Crystal & Symmetry & System & Functional & Remark & Result \\
\hline
Zr2TeI2 & R-3m & - & optB86b-vdW & - & mass density 6.72 g/cc \\
CsC2As & Cmcm & - & r2SCAN meta-GGA & - & average volume per atom 24.0 A^3/atom \\
CaBiO(CO3)F & Pca2_1 & - & a hybrid's calculation of manganese's light (HSE06 ΔSCF on r2SCAN+U's structure, scaled to measurement) & - & Mn²⁺ emission energy 2.28 eV \\
Ba4Pd2ZrO8 & Immm & - & HSE06 hybrid DFT & - & average volume per atom 16.4 A^3/atom \\
Sc2CoGa & P4/mmm & - & r2SCAN meta-GGA & - & E_f -0.53 eV atom⁻¹ \\
Cs2AgNdCl6 & Fm-3m & (110) surface & r2SCAN+rVV10 & 4f levels left out & ionization potential (IP) 6.67 eV \\
Cs2NaLi4SbTe2 & I4/mmm & - & HSE06+D3 & - & magnetic moment per atom 0.00 Bohr magnetons per atom \\
Ca24Sn3XeO32 & P4/mmm & (102) surface & r2SCAN meta-GGA & - & surface energy 1.08 J m⁻² \\
Na3CoPt2Sn3 & P-62m & - & r2SCAN+rVV10 & - & maximum local moment m_max 1.49 Bohr magnetons; μ_0M 0.00 T; magnitude of the spin polarization at the Fermi level 0.00 %; energy by which FM order is favored over the best competing order -122 meV per magnetic atom \\
Pt5AgSn2 & P4/mmm & - & r2SCAN meta-GGA & - & elastic shear modulus 45 GPa; elastic modulus 125 GPa \\
Li2LaPt3 & P6/mmm & - & r2SCAN meta-GGA & - & elastic shear modulus 47 GPa; elastic modulus 125 GPa \\
TlGa2(BO3)3 & P-3c1 & - & r2SCAN+rVV10 & - & energy separation to the next conduction band at the CBM 0.19 eV; smallest energy separation to the next band among states near the valence band maximum 0.00 eV; hole effective mass in the lightest direction 2.16 mₑ; effective hole mass m_h* along the direction of largest mass 47.74 mₑ; energy separation between the VBM and the opposite-spin valence band edge 0.00 eV; energy separation between the highest and second-highest valence bands at the VBM k-point 0.04 eV \\
TlGa7Br8Cl8 & P1 & - & rev-vdW-DF2 & - & E_f -0.91 eV atom⁻¹ \\
LiAgMgGaAlS5 & P21 & - & HSE06 hybrid DFT & - & calculated band-gap energy 3.62 eV \\
lead manganite (PbMnO3) & P6_3mc & - & r2SCAN+U & - & maximum local moment m_max 2.55 Bohr magnetons; μ_0M 0.00 T; energy by which FM order is favored over the best competing order -80.8 meV per magnetic atom \\
Sc2In2Hf2N3 & P-3m1 & - & r2SCAN meta-GGA & - & magnetic moment per atom 0.00 Bohr magnetons per atom \\
RuOF2 & C2/c & - & r2SCAN meta-GGA & - & E_f -1.65 eV atom⁻¹ \\
Pt21As8 & Fm-3m & (311) surface & r2SCAN+rVV10 & - & surface energy 0.56 J m⁻² \\
Li6O2Te & Pbam & - & HSE06 hybrid DFT & - & calculated smallest direct band-gap energy E_g,dir 2.87 eV; calculated band gap including spin-orbit coupling 2.82 eV; mass density 2.85 g/cc; signed distance to the hull of all other phases (positive above) 65 meV per atom \\
Cs2Mn4Se5 & I4/m & - & r2SCAN+rVV10 & - & maximum local moment m_max 4.12 Bohr magnetons; μ_0M 0.00 T; energy by which FM order is favored over the best competing order -271 meV per magnetic atom \\
Zr2Pt2N & P-3m1 & - & r2SCAN meta-GGA & - & E_f -1.12 eV atom⁻¹ \\
CsCu3Ge4Si3S12 & P-43n & - & r2SCAN+rVV10 & - & magnetic moment per atom 0.00 Bohr magnetons per atom \\
CdHfO3 & R-3 & - & r2SCAN meta-GGA & - & E_f -2.76 eV atom⁻¹ \\
Mo9O23F8 & Cm & (010) slab & r2SCAN+U+rVV10 & - & surface energy 0.54 J m⁻² \\
Zn2P3N6 & I-43m & - & r2SCAN meta-GGA & - & mass density 3.97 g/cc; signed distance to the hull of all other phases (positive above) 56 meV per atom; cohesive energy per atom 4.29 eV atom⁻¹ \\
Li6PuZr2N6 & P-31m & - & r2SCAN meta-GGA & - & compression modulus 135 GPa \\
tristrontium tetraphosphate (Sr3P4O13) & P-1 & - & HSE06 hybrid DFT & - & calculated band-gap energy 7.26 eV \\
ThCoSi3 & I4mm & - & r2SCAN meta-GGA & - & elastic shear modulus 79 GPa; elastic modulus 199 GPa \\
Y3Cu2Ga & P-3m1 & (0001) slab & RPBE & - & ΔE_H (RPBE) -0.32 eV; *CH3 adsorption energy ΔE from RPBE 0.46 eV; ΔE(*H) − ΔE(*CH3) (GGA-RPBE) -0.78 eV \\
Sr5LaSn4O14 & Cm & - & r2SCAN+rVV10 & - & magnetic moment per atom 0.00 Bohr magnetons per atom \\
AgCu2PSe4 & I-4 & (102) surface & r2SCAN+rVV10 & may be polar & surface energy 0.44 J m⁻² \\
MgHf4MoN6 & C2/m & (131) slab & r2SCAN meta-GGA & - & surface energy 1.60 J m⁻² \\